Calculated properties

When Mg2 Pb1 Te4 Zn1 (Pmm2) is calculated with LDA (remark: doubtful), the hole mass (harmonic mean over directions) is 0.499 m_e. When CsPbBr3 (P4/mbm) (+1.2% biaxial strain in the (001) plane) is calculated with GGA-PBEsol, the hole mass (harmonic mean over directions) is 0.194 m_e, the energy relative to the unstrained cell is 1.158 meV/atom and the mean in-plane stress, positive in tension is 0.422 GPa. As measured, unstrained CsPbBr3 (Pnma) has a hole mass of 0.24 m_e (single crystal, angle-resolved photoelectron spectroscopy). We ran HSE06+D3 on alpha-krypton(II) fluoride (I4/mmm) (remark: doubtful) and found that its hole mass (harmonic mean over directions) is 4.184 m_e. We ran GGA-PBEsol on KRbCd2Ir2Cl12 (C2) (+2% uniaxial strain along [100], other dimensions held) (remark: doubtful) and found that its hole mass (harmonic mean over directions) is 2.866 m_e. When LaLiCdAs2 (P3m1) (-0.75% biaxial strain in the (0001) plane) is calculated with LDA, the hole mass (harmonic mean over directions) is 0.226 m_e. We ran GGA-PBEsol on Pb3HgSe2Te2 (R-3m) (remark: doubtful: the gap is so narrow that the bands may be inverted) and found that its hole mass (harmonic mean over directions) is 1.651 m_e. We ran vdW-DF-cx on C1 O1 Te1 (R3m) and found that its hole mass (harmonic mean over directions) is 1.549 m_e. When S2As2O9 (P21/c) (at 1.5 GPa) is calculated with r²SCAN+D3(BJ)+SOC, the hole mass (harmonic mean over directions) is 2.175 m_e. We ran HSEsol on Ba2ZnSeO6 (Fm-3m) (remark: doubtful) and found that its hole mass (harmonic mean over directions) is 1.409 m_e. We ran r²SCAN+rVV10 on ordered Ca0.5Sr0.5S0.5Te0.5 (R3m) and found that its hole mass (harmonic mean over directions) is 0.439 m_e. We ran TASK on CH3GeNO (Pnma) and found that its hole mass (harmonic mean over directions) is 3.477 m_e. When ordered PbZnS1.5Te0.5 (Amm2) is calculated with GGA-PBEsol (remark: doubtful: the gap is so narrow that the bands may be inverted), the hole mass (harmonic mean over directions) is 0.483 m_e. When ordered Mg0.2Cd0.8S0.8Te0.2 (I-4m2) is calculated with MS2, the hole mass (harmonic mean over directions) is 0.578 m_e. We ran GGA-PBEsol on Ag2 Ba1 S3 Se1 Si1 (Cmc21) and found that its hole mass (harmonic mean over directions) is 0.447 m_e, its highest zone-centre vibration of the computed cell is 515.0 cm⁻¹ and its energy relative to the Cm order is -0.522 meV/atom. When CaSeO3 (P21/c) (+0.75% biaxial strain in the (010) plane) is calculated with r²SCAN (remark: doubtful), the hole mass (harmonic mean over directions) is 3.642 m_e. We ran rev-vdW-DF2 on HfRe2S3Se2Te (Cm) (-2.4% biaxial strain in the (001) plane, other dimensions held) (remark: doubtful) and found that its hole mass (harmonic mean over directions) is 1.640 m_e.